| Crystal | Symmetry | Case | observed | Functional | Remark | Result |
|---|---|---|---|---|---|---|
| GeSi$_{13}$ | No. 1 | neutral Ge-on-Si antisite (site 4 of 7), 42-atom cell | - | r2SCAN+SOC | - | theoretical widest gap near the Fermi level 0.717 eV; theoretical gap between filled and empty levels 0.717 eV |
| Cd$_3$SeTe$_3$Zn | No. 6 | neutral missing Zn atom, 32-atom cell | - | LDA | - | theoretical widest gap near the Fermi level 0.652 eV; theoretical gap between filled and empty levels 0.000 eV |
| Bi$_2$MoO$_6$ | No. 136 | P at the Bi position, 1 in 8 | undoped Bi2MoO6 (orthorhombic gamma (Aurivillius), Pca21): band gap 2.64 eV (powder, UV-visible diffuse reflectance) | r2SCAN+rVV10 | - | theoretical widest gap near the Fermi level 0.985 eV; theoretical gap between filled and empty levels 0.985 eV |
| alpha-cristobalite GeO$_2$ | No. 92 | neutral missing Ge atom, 24-atom cell | undoped GeO2 (amorphous): optical gap 5.6 eV (absorption edge, fused glass) | r²SCAN | - | theoretical widest gap near the Fermi level 1.683 eV; theoretical gap between filled and empty levels 1.683 eV |
| BiMg$_2$O$_6$Sc | No. 146 | Sb at the Bi position, 1 in 4 | - | HSE06 | - | theoretical widest gap near the Fermi level 3.704 eV; theoretical gap between filled and empty levels 3.704 eV |
| H$_6$Li$_4$Ru | No. 167 | - | - | HSE06 | - | theoretical widest gap near the Fermi level 3.864 eV; theoretical gap between filled and empty levels 3.864 eV |
| Be$_2$Te$_3$Zn | No. 9 | neutral Be-on-Zn antisite, 36-atom cell | - | B1WC | - | theoretical widest gap near the Fermi level 2.775 eV; theoretical gap between filled and empty levels 2.775 eV |
| trigonal Se | - | Mo at a substitutional site, 1.85% Mo | undoped Se (P3121): band gap 1.8 eV (298 K) | r2SCAN+rVV10 | - | theoretical widest gap near the Fermi level 0.416 eV; theoretical gap between filled and empty levels 0.416 eV |
| corundum-type Ga$_2$O$_3$ | - | Au at the Ga position, 25% Au | undoped Ga2O3 (α, corundum, R-3c): band gap 5.1 eV | HSEsol | - | theoretical widest gap near the Fermi level 1.766 eV; theoretical gap between filled and empty levels 1.766 eV; net spin moment of the cell 2 μB; largest spin moment on one atom 0.945 μB |
| ordered Sn$_{1.5}$Si$_{1.5}$N$_4$ | No. 5 | - | - | GW (G0W0@r2SCAN) | - | theoretical widest gap near the Fermi level 2.817 eV; theoretical gap between filled and empty levels 2.817 eV |
| CdZn7S7Se | Pm | - | - | DD-RSH-CAM | - | theoretical widest gap near the Fermi level 2.957 eV; theoretical gap between filled and empty levels 2.957 eV |
| ordered Hf$_{0.8}$Zr$_{0.2}$S$_2$ | No. 164 | Nb at the Hf position (site 1 of 2), 1 in 12 | - | DD-r2SCANH | doubtful | theoretical widest gap near the Fermi level 0.759 eV; net spin moment of the cell 0.500 μB; largest spin moment on one atom 0.365 μB |